DFT results

Q: What does PBEsol give for CsMgF3 (Pm-3m) (+3% uniaxial strain along [111])?
A: The volume per atom is 14.9 Å^3/atom.

Q: What does PBE give for orthorhombic MoHfSi4 (Cmme) (in the unit cell of WMoSi4) (remark: doubtful)?
A: The average DOS within approximately ±0.4 eV of the Fermi level is 0.299 states/eV per atom.

Q: What does PBEsol give for L12 Ir3Pa (-2.4% (001) biaxial strain)?
A: The lowest optical-branch frequency at the BZ center (negative for an imaginary mode) is 129.0 cm^-1.

Task: estimate the PBE result for monoclinic Co4Pt2PdNiO8 (C2/m).
Answer: formation enthalpy -0.86 eV atom⁻¹

Q: What does PBEsol give for orthorhombic ordered Sn0.5Ge0.125Si0.375 (Pmm2) (-2.4% (010) biaxial strain)?
A: The strain energy is 10.96 meV/atom and the mean in-plane stress σ∥ (positive = tensile) is -2.725 GPa.

Q: What does PET-OMAD-S (machine-learned potential) give for HfSc3 (P-6m2)?
A: The volume per atom is 22.9 Å^3/atom.

Task: estimate the rSCAN result for a two-dimensional structure of SnNiO2Cl2 (remark: doubtful).
Answer: electron affinity 4.15 eV

Q: What does MS2 give for CoCu2Al2 (R3m)?
A: The magnetization M is 0.28 Bohr magnetons per atom.

Task: estimate the PBEsol result for cubic MoP (Fm-3m).
Answer: volume per atom 14.7 Å^3/atom
Experimentally, MoP (P-6m2) has a volume of 14.35 Å³/atom (diffraction).

Task: estimate the LDA (VWN) result for tetragonal Al2GaP3 (I-4m2).
Answer: calculated minimum direct energy gap 1.705 eV

Task: estimate the LDA result for L12 Al3Y.
Answer: average DOS within approximately ±0.2 eV of the Fermi level 0.296 states/eV per atom, ⟨vF⟩ 8.119 10⁵ m/s, polycrystalline shear modulus in the Voigt-Reuss-Hill approximation 67.91 GPa, VRH-averaged elastic modulus E 160.7 GPa, C11 172.1 GPa and C12 40.94 GPa

Q: What does GFN1-xTB (tight binding) give for trigonal AlGaIn2N4 (P3m1) (under 3 GPa pressure)?
A: The volume per atom is 14.4 Å^3/atom.

Task: estimate the PW91 result for MoCo2Al (Fm-3m).
Answer: average DOS within approximately ±0.2 eV of the Fermi level 0.958 states/eV per atom, ⟨vF⟩ 2.342 10⁵ m/s, spin polarization near EF 10.26 % and largest local spin magnetic moment μ_spin 1.066 μ_B

Task: estimate the PBE+rVV10L result for rhombohedral BiLiO3 (R-3c).
Answer: volume per atom 12.4 Å^3/atom

Task: estimate the PET-OMAD-S (machine-learned potential) result for δ2-MoN (+0.75% (11-20) biaxial strain).
Answer: volume per atom 9.9 Å^3/atom
Experiment gives unstrained MoN (P63mc) a volume of 10.01 Å³/atom (diffraction).

Q: What does PBE give for tetragonal Ti2PN (P4/mmm) (under 6 GPa pressure)?
A: The volume per atom is 12.3 Å^3/atom.

Task: estimate the PBE result for tetragonal BiNaF2Br2 (P4mm) (in the unit cell of NaBiF2Cl2).
Answer: average nearest-neighbour interatomic distance 2.599 angstrom and average nearest-neighbor distance at the 13-coordinate Br site 3.205 angstrom

Task: estimate the PBEsol result for rhombohedral AlYN2 (R-3m).
Answer: lowest optical-branch frequency at the BZ center (negative for an imaginary mode) 168.2 cm^-1

Task: estimate the MACE-MPA-0 (machine-learned potential) result for Ga3PBiSb (Cm) (remark: without LO-TO splitting).
Answer: highest Γ-point phonon frequency 328 cm^-1

Task: estimate the SevenNet-l3i5 (machine-learned potential) result for tetragonal Zr2SnCaO6 (P4/mmm).
Answer: volume per atom 14.6 Å^3/atom

Q: What does PBE give for CsRbPb2I6 (P4/mmm)?
A: The volume per atom is 52.5 Å^3/atom.

Q: What does LDA give for hexagonal MgS (P6_3mc) (+2% (0001) biaxial strain)?
A: The harmonic mean of the directional hole effective masses is 0.628 m_0, the strain energy is 5.240 meV/atom and the mean in-plane stress σ∥ (positive = tensile) is 1.852 GPa.

Q: What does LDA give for CuAu-ordered In0.5Ga0.5Sb?
A: The volume per atom is 30.3 Å^3/atom.

Task: estimate the PBEsol result for Cu3Au-type Pt3Mn ((111)-layered antiferromagnetic order).
Answer: volume per atom 14.6 Å^3/atom
In experiments on Pt3Mn (Pm-3m), the volume is 14.80 Å³/atom (diffraction).